DFT results

Bi2ZnO6 (space group P-31m)
functional: r2SCAN+rVV10
net magnetic moment: 0.0 μB per atom

Gd4Mg2Pd3 (space group Cmmm)
functional: DFT-r2SCAN
formation energy: -0.6 eV per atom

NiNpSi (space group Pnma, no. 62)
functional: DFT-r2SCAN
largest atomic moment: 3.44 μB
magnetisation: 0.00 T
size of the spin polarisation at Fermi level: 0.0 %
lead of parallel spins over the best other order: -19 meV per magnetic atom

RbHg3 (space group R-3m)
functional: DFT-r2SCAN
calculated band gap: 0.0 eV

ScPS (space group P4/nmm, no. 129)
functional: DFT-r2SCAN
formation energy: -1.6 eV per atom

Al2Th3C2 (space group I4/mmm, no. 139)
functional: DFT-r2SCAN
net magnetic moment: 0.0 μB per atom

SrRhSi3 (space group I4mm), no spin
functional: DFT-PBE
formation energy: -0.6 eV per atom

V3Na2O5 (space group Cm, no. 8)
functional: r2SCAN+U
density: 4.43 g/cm³
states at Fermi level: 0.111 per eV per atom

TiNbCN (space group R3m)
functional: DFT-r2SCAN
shear modulus: 188.5 GPa
Young's modulus: 466 GPa
observed: TiNbCN (alloy, Fm-3m): Young's modulus = 460 GPa (sound velocity)

Gd2Ir5Be2Sn (space group P4/mbm)
functional: DFT-r2SCAN
shear modulus: 71 GPa
Young's modulus: 190 GPa

MoLuI2Cl4 (space group Pmma, no. 51), transition: Néel
functional: r2SCAN linear response
magnon bandwidth by linear response: 103 meV
magnon speed by linear response: 52.5 km/s

gallium antimonate (space group I41md, no. 109)
functional: an optimally tuned hybrid (PBE-based, with a spin-orbit correction)
calculated excess of the least direct gap over the band gap, by the optimally tuned hybrid: 0.00 eV

NaLiWO4 (space group I212121)
functional: DFT-r2SCAN
calculated band gap: 5.4 eV

FeCoRuGe (space group F-43m)
functional: DFT-r2SCAN
bulk modulus: 224 GPa

Cs4CrAgAs2 (space group Imm2)
functional: DFT-r2SCAN
net magnetic moment: 0.0 μB per atom

MgNi11H6 (space group P-3m1)
functional: DFT-PBE
largest atomic moment: 0.14 μB
magnetisation: 0.09 T
size of the spin polarisation at Fermi level: 33 %
lead of parallel spins over the best other order: 1 meV per magnetic atom

Re4GdGeB (space group Cmmm, no. 65)
functional: DFT-r2SCAN
net magnetic moment: 0.0 μB per atom

ZrScTlS6 (space group C2/c, no. 15)
functional: r2SCAN+rVV10
volume: 22 Å³ per atom

CrPS (space group Pmn21, no. 31)
functional: DFT-r2SCAN
spin polarisation of a current along its best direction: 0.0 %
largest altermagnetic splitting: 0.00 eV
mean altermagnetic splitting: 0.000 eV
lead of the best altermagnetic order over the best other: -116.7 meV per magnetic atom

La2O2Se (space group Pnma)
functional: DFT-PBE
net magnetic moment: 0.0 μB per atom

PdSeS (space group P21)
functional: optB86b-vdW
volume: 21 Å³ per atom

Mn3ReH2 (space group P-3m1, no. 164), spin polarisation off
functional: DFT-PBE
volume: 8 Å³ per atom

OsRuLa2Si2 (space group P-4m2, no. 115)
functional: DFT-r2SCAN
net magnetic moment: 0.0 μB per atom

Li2CaMgBi2 (space group P-4m2)
functional: DFT-r2SCAN
net magnetic moment: 0.0 μB per atom